Compound; Symmetry; Case; Theory; Result; experiment
CaCuPtGe2; I-4m2; Hf substitutional on Ca (HfCa), 1 in 5; r²SCAN; "lattice constant a 4.148 Å; lattice constant c 10.24 Å; mean distance from the doped site to its 16 nearest neighbours 3.206 Å; change in volume per atom -2.836 %"; -
Hf2Pt2Se5Te3; Pm; -; r2SCAN+D3(BJ); "lattice constant a 6.295 Å; lattice constant b 3.807 Å; lattice constant c 12.57 Å"; -
Hf3Ge2; P4/mbm; Ta substitutional on Hf (TaHf) (6-fold site), 16.7% Ta; r²SCAN; "lattice constant a 7.084 Å; lattice constant c 3.642 Å; mean distance from the doped site to its 6 nearest neighbours 2.751 Å; change in volume per atom -2.534 %"; -
La2PdAs2; P63/mmc; Pt substituting for Pd, 1 in 6; r²SCAN; "lattice constant a 4.396 Å; lattice constant c 15.19 Å; mean distance from the doped site to its 3 nearest neighbours 2.540 Å; change in volume per atom 0.001 %"; -
BaLaNO; Pmc21; P substitutional on N (PN), 6.25% P; HSE; "lattice constant a 4.253 Å; lattice constant b 7.370 Å; lattice constant c 6.147 Å; mean distance from the doped site to its 4 nearest neighbours 2.874 Å; change in volume per atom 1.529 %"; -
CeFe2P2; I4/mmm; Y substitutional on Ce (YCe), 1 in 5; r²SCAN; "lattice constant a 3.793 Å; lattice constant c 10.06 Å; mean distance from the doped site to its 16 nearest neighbours 3.088 Å; change in volume per atom -1.388 %"; -
RbK2TeH; P4/mmm; I substituting for Te, 1 in 8; r²SCAN; "lattice constant a 5.428 Å; lattice constant c 5.567 Å; mean distance from the doped site to its 12 nearest neighbours 4.000 Å; change in volume per atom 1.938 %"; -
SiGe; Pmm2; Mg substitutional on Si (MgSi) (site 3 of 5), 1 in 16; r²SCAN; "lattice constant a 3.914 Å; lattice constant b 15.92 Å; lattice constant c 5.589 Å; mean distance from the doped site to its 4 nearest neighbours 2.619 Å; change in volume per atom 1.924 %"; -
Mg26SnTe27; F-43m; -; HSE; lattice constant a 19.47 Å; -
Ag4Zn2Al; Cmmm; -; GGA-PBEsol; "lattice constant a 6.786 Å; lattice constant b 8.388 Å; lattice constant c 4.066 Å"; -
KCr4O8; I4/m; -; r²SCAN; "lattice constant a 9.745 Å; lattice constant c 2.937 Å"; a = 9.76, c = 2.93 Å
Ti2WMoTe8; P-6m2; -; rVV10; "lattice constant a 3.694 Å; lattice constant c 27.89 Å"; -